[GGA-PBE] Ge₃Si₅ in Cm, no. 8: volume = 22 Å3/atom
[LDA] BiBa₃NaO₆ in R3̄c, no. 167: volume = 17 Å3/atom
[PET-OMAD-S (machine-learned potential)] Al₃InAsP₃ in Cm, no. 8: volume = 22 Å3/atom
[GGA-PBE] rock salt MgS: volume = 18 Å3/atom [experiment: volume 17.61 Å³/atom (diffraction)]
[MACE-MPA-0+D3(BJ) (machine-learned potential)] SnGeO₄ in I4₁md, no. 109: volume = 11 Å3/atom
[GGA-PBE] 3C-AlN: volume = 11 Å3/atom [experiment: AlN (P63mc): volume 10.43 Å³/atom (diffraction)]
[EAM (force field)] Al in Fm3̄m, no. 225: volume = 17 Å3/atom [experiment: volume 16.41 Å³/atom (diffraction)]
[PET-OMat-S (machine-learned potential)] NiPtFe₂ in Pmmm, no. 47: volume = 13 Å3/atom
[PET-MAD-S 1.6+D3(BJ) (machine-learned potential)] Cd₄SSeTe₂ in Pmm2, no. 25: volume = 30 Å3/atom
[GGA-PBEsol] Bi₂Li₉Sb in Immm, no. 71: volume = 18 Å3/atom
[r²SCAN] Y₂CaSe₄ in P2/m, no. 10: volume = 28 Å3/atom
[GGA-PBEsol] TiZrBa₂O₆ in Fm3̄m, no. 225: volume = 14 Å3/atom
[GGA-PBEsol] Si₂GeSn in R3m, no. 160: volume = 24 Å3/atom
[GGA-PBE] Fe₂TiZrH₂ in Amm2, no. 38: volume = 11 Å3/atom
[GGA-PBE] Sr₄Se₃S in Pm3̄m, no. 221: volume = 30 Å3/atom
[PBE+D3(BJ)] NbTaS₄ in Cm, no. 8: volume = 19 Å3/atom
[MACE-MPA-0 (machine-learned potential)] BiBa₆Na₂SbO₁₂ in R3̄, no. 148: volume = 18 Å3/atom
[MACE-MPA-0 (machine-learned potential)] monoclinic Na₂CO₃: volume = 12 Å3/atom [experiment: volume 11.39 Å³/atom (110 K, diffraction)]
[WC] Sn3SiO8 in C2/m: volume = 11 Å3/atom
[SevenNet-0 (machine-learned potential)] Zn₃Mg₂S₃Se₂ in R3m, no. 160: volume = 23 Å3/atom
[PET-OMat-S+D3(BJ) (machine-learned potential)] Sb₃GaSeS₃Te₂ in Cm, no. 8: volume = 26 Å3/atom
[GFN1-xTB (tight binding)] Ge₇SnSi₂ in Imm2, no. 44: volume = 24 Å3/atom
[PET-MAD-S 1.6 (machine-learned potential)] beta-Si₃N₄ in P6₃/m, no. 176: volume = 10 Å3/atom [experiment: volume 10.42 Å³/atom (diffraction)]
[optB88-vdW] Ga₃AlP₄ in P4̄3m, no. 215: volume = 21 Å3/atom
[PET-OMAD-S (machine-learned potential)] Al₂GaScN₄ in P4mm, no. 99: volume = 9 Å3/atom
[SevenNet-0 (machine-learned potential)] Ga₄AgCuLi₂S₈ in Amm2, no. 38: volume = 20 Å3/atom
[PET-MAD-S 1.6+D3(BJ) (machine-learned potential)] InSc₂Y₂N₅ in C2/m, no. 12: volume = 13 Å3/atom
[vdW-DF-cx] WMoS4 in C2/m: volume = 18 Å3/atom
[LDA] IrNiCoSi₆ in Imm2, no. 44: volume = 13 Å3/atom
[SevenNet-l3i5 (machine-learned potential)] InSc₃N₄ in Cmmm, no. 65: volume = 12 Å3/atom
[GGA-PBE] Ge-III: volume = 22 Å3/atom [experiment: volume 20.45 Å³/atom (diffraction)]
[GGA-PBEsol] GaIn₃P₂As₂ in Cm, no. 8: volume = 25 Å3/atom